First-principles data

r2SCAN meta-GGA gives Ti2Rh (I4/mmm) a lattice constant a of 3.049 angstrom, a c of 9.811 angstrom, a density of 7.232 g/cm^3, an average nearest-neighbor distance of 2.676 angstrom, a shortest Rh–X distance (X in the first shell) of 2.676 angstrom and a d_max from Rh to its first coordination shell of 2.676 angstrom. In experiments on Ti2Rh (I4/mmm), a = 3.06, c = 9.81 Å (MoSi2 type, alloy with 30 at.% Rh). In experiments on Ti2Rh (phase not stated), the density is 6.76 g/cm³.
r2SCAN meta-GGA predicts that tetragonal IrPtNi3Al5 (P4mm) (ε_biax = +2.4% in the (001) plane) has a lattice constant a of 2.981 angstrom, a c of 14.42 angstrom, a density of 9.044 g/cm^3, an average nearest-neighbor distance of 2.537 angstrom, a shortest Al–X distance (X in the first shell) of 2.504 angstrom and a d_max from Al to its first coordination shell of 3.183 angstrom.
DFT (PBEsol) predicts that Mn2Ga3 (P-3m1) (spins ferromagnetic) has a lattice constant a of 4.108 angstrom, a c of 4.938 angstrom, a density of 7.343 g/cm^3 and an average nearest-neighbor distance of 2.439 angstrom.
r2SCAN meta-GGA predicts that orthorhombic barium disilicide (ε_biax = +1.2% in the (100) plane) has a lattice constant a of 8.944 angstrom, a cell length b of 6.830 angstrom, a c of 11.73 angstrom, a density of 3.587 g/cm^3, an average nearest-neighbor distance of 2.732 angstrom and a shortest Si–X distance (X in the first shell) of 2.387 angstrom. Experimentally, BaSi2 (Pnma) has a = 8.92, b = 6.75, c = 11.57 Å (diffraction, on the paper's own axes). Experimentally, unstrained BaSi2 (orthorhombic BaSi2 type, Pnma) has a density of 3.68 g/cm³.
r2SCAN meta-GGA predicts that beta-MnO2 (P42/mnm) has a lattice constant a of 4.383 angstrom, a c of 2.861 angstrom, a density of 5.252 g/cm^3 and an average nearest-neighbor distance of 1.874 angstrom. Experimentally, it has a = 4.404, c = 2.876 Å (pyrolusite (β, rutile type)) and a density of 5.03 g/cm³ (pyrolusite, 298 K).
r2SCAN meta-GGA gives Mn2SnGe (I4mm) (+1% biaxial strain in the (001) plane) a lattice constant a of 2.904 angstrom, a c of 14.30 angstrom, a density of 8.290 g/cm^3, an average nearest-neighbor distance of 2.517 angstrom, a shortest Mn–X distance (X in the first shell) of 2.462 angstrom and a d_max from Mn to its first coordination shell of 2.904 angstrom.
DFT (PBEsol) predicts that tetragonal Mn2FeCoC4 (I-4) has a lattice constant a of 4.232 angstrom, a c of 8.461 angstrom, a density of 5.975 g/cm^3, an average nearest-neighbor distance of 1.825 angstrom, a shortest Fe–X distance (X in the first shell) of 1.818 angstrom and a d_max from Fe to its first coordination shell of 1.818 angstrom.
DFT (PBE) predicts that hexagonal Rb5FeP2 (P6_3/mmc) has a lattice constant a of 6.041 angstrom and a c of 19.05 angstrom.